SrIn2O4 [Pnma], +2.4% uniaxial strain along [001]
functional: AM05
computed smallest direct gap: 1.968 eV
expt.: unstrained SrIn2O4 (tunnel structure, Pnma): band gap 3.6 eV

sodium lithium zirconium selenide NaLiZrSe3 [C2/m], biaxially strained by +1.6% in the (001) plane
functional: DD-RSH-CAM
computed smallest direct gap: 2.565 eV

half-Heusler TaIrGe, with the lattice vectors of TaIrSi
functional: MS2
computed smallest direct gap: 1.639 eV

chalcopyrite CuGaTe2, under uniaxial strain of +0.75% in the [001] direction
functional: HSE06
computed smallest direct gap: 1.322 eV
energy relative to the unstrained cell: 0.236 meV/atom
uniaxial stress, positive in tension: 0.362 GPa
expt.: unstrained CuGaTe2 (chalcopyrite, I-42d): band gap 1.23 eV

B3 N2 P1 [Imm2]
functional: SOGGA11
computed smallest direct gap: 0.302 eV

Cl3 Ge1 Na1 [R3c], biaxially strained by +2.25% in the (0001) plane, cell otherwise fixed
functional: r2SCAN
computed smallest direct gap: 4.490 eV

rhombohedral perovskite LaGaO3, biaxially strained by +2.4% in the (0001) plane
functional: PBEsol
computed smallest direct gap: 3.291 eV
expt.: unstrained LaGaO3 (Pnma): band gap 4.4 eV

Cd5 S2 Se2 Te1 [Imm2]
functional: PBEsol
computed smallest direct gap: 0.416 eV

ordered Ba0.25Sr0.75S [P4/mmm]
functional: GW (G0W0@HSE06)
computed smallest direct gap: 4.176 eV

aluminum germanide Al6Ge5 [R-3c]
functional: GW (G0W0@r2SCAN)
computed smallest direct gap: 1.065 eV

SnCl4 [C2/c], at 3 GPa
functional: rVV10
computed smallest direct gap: 2.437 eV

ordered AlAs0.5Sb0.5 [R3m]
functional: HSE06
computed smallest direct gap: 1.131 eV

C4 Ca1 Cd1 N4 S4 [C2]
functional: AK13
computed smallest direct gap: 3.640 eV

Sc2SiGeSe6 [R3], -4.5% biaxial strain in the (0001) plane, other dimensions held
functional: HSE06+D3(BJ)
computed smallest direct gap: 1.776 eV
energy relative to the unstrained cell: 43.99 meV/atom
mean in-plane stress, positive in tension: -7.407 GPa

potassium copper selenide KCu3Se2 [P-3m1], with the lattice vectors of RbCu3Se2
functional: DD-r2SCANH
computed smallest direct gap: 2.910 eV

lanthanum tantalum oxide La3TaO7 [C2221]
functional: PBEsol0
computed smallest direct gap: 6.196 eV
expt.: La3TaO7 (orthorhombic weberite, Cmcm): band gap 4.6 eV